DFT results

compound	space group	case	method	result	expt.
3R-CuRhO2	-	-	PBEsol	mean atomic volume 11.7 Å³/atom	volume = 11.71 Å³/atom (diffraction)
NaHg2	#227	on the lattice of NaAg2	PBEsol	near-Fermi-level density of states (DOS, window half-width ≈ 0.2 eV) 0.310 states/eV per atom	-
TiAl2	#225	-	PBEsol	mean atomic volume 19.3 Å³/atom	TiAl2 (Cmmm): volume = 16.09 Å³/atom (diffraction)
C54-TiSi2	-	at 2 GPa	optB88-vdW	mean atomic volume 14.3 Å³/atom	TiSi2 (Fddd) at ambient pressure: volume = 14.14 Å³/atom (diffraction)
delafossite CuLaO2	#166	-	PBEsol	lowest zone-center optical phonon frequency (negative if imaginary) 113.5 cm^-1; lattice thermal conductivity (κxx + κyy + κzz)/3 at room temperature 13.54 W m-1 K-1; lattice thermal conductivity perpendicular to the c axis at room temperature 12.12 W m-1 K-1; mean κ_lat of the monoisotopic crystal at room temperature 13.60 W m-1 K-1	-
Ta2MoB6	#166	-	PBEsol	crystallographic density Dx 10.83 g/cm^3; mean NN distance 1.969 angstrom; unit cell dimension a 5.304 angstrom; lattice parameter c 9.869 angstrom; mean bond length at the Ta site for 12-fold coordination 2.416 angstrom; mean bond length at the Mo site for 12-fold coordination 2.412 angstrom	-
alpha-MgH2	-	-1% uniaxial strain along [110]	AM05	strain energy 0.308 meV atom⁻¹; axial stress under uniaxial loading (tensile positive) -0.973 GPa	-
TiHfCO	#123	-	r2SCAN	mean atomic volume 11.0 Å³/atom	-
KAsS2	#166	-	PBEsol	incompressibility 50 GPa	-
beta-cristobalite SiO2	#122	+3% biaxial strain in the (001) plane	r2SCAN	strain energy 2.887 meV atom⁻¹; mean biaxial stress (tension positive) 1.252 GPa	-
ordered Sc0.5Ga0.5N	#156	+3% biaxial strain in the (0001) plane	PBEsol on HSE06 bands + SOC	one-third of the trace of the electron mobility tensor at room temperature 498.5 cm²/(V s); mean electron mobility in the plane of strain at room temperature 626.3 cm²/(V s); electron mobility μe normal to the strain plane at room temperature 242.9 cm²/(V s); direction-averaged hole drift mobility at room temperature 20.27 cm²/(V s); 300 K average hole mobility in the plane of the applied strain 11.19 cm²/(V s); μh (300 K, perpendicular to the strained plane) 38.42 cm²/(V s)	-
SrIn2	#194	-	r2SCAN	near-Fermi-level density of states (DOS, window half-width ≈ 0.2 eV) 0.100 states/eV per atom	-
MoGe	P-6m2	-	PBE	near-Fermi-level density of states (DOS, window half-width ≈ 0.2 eV) 0.400 states/eV per atom; mean magnitude of the group velocity on the Fermi surface 3.950 10⁵ m/s	-
ZrVC	R3m	-	PBEsol	directionally averaged resistivity–mean free path product 9.101 10⁻¹⁶ Ω m²; ρλ perpendicular to the c-axis 9.232 10⁻¹⁶ Ω m²; c-axis resistivity scaling figure of merit (ρ0λ) 8.849 10⁻¹⁶ Ω m²; Poisson's ratio νH in the Hill approximation 0.339; polycrystalline longitudinal elastic wave velocity vl 6.259 km s⁻¹; polycrystalline transverse sound velocity 3.092 km s⁻¹	-
CuInTe2	#122	at 6 GPa	PBEsol	elastic stiffness coefficient c33 93.63 GPa; elastic stiffness coefficient c44 27.57 GPa; Poisson's ratio νH in the Hill approximation 0.385; polycrystalline longitudinal elastic wave velocity vl 3.962 km s⁻¹; polycrystalline transverse sound velocity 1.712 km s⁻¹; ΘD (elastic) 192.0 K	CuInTe2 (I-42d): longitudinal speed of sound = 3.52 km/s (at room temperature, by ultrasonic pulse-echo, on a polycrystal); CuInTe2 (I-42d) at ambient pressure: transverse speed of sound = 1.853 km/s (polycrystal, 295 K, ultrasonic pulse-echo), Debye temperature = 195 K (calorimetric, specific heat); CuInTe2 (I-42d) at ambient pressure: Poisson's ratio = 0.313
ordered Cd0.5Zn0.5Se	#115	-3% uniaxial strain along [001]	PBEsol	mean atomic volume 25.0 Å³/atom	-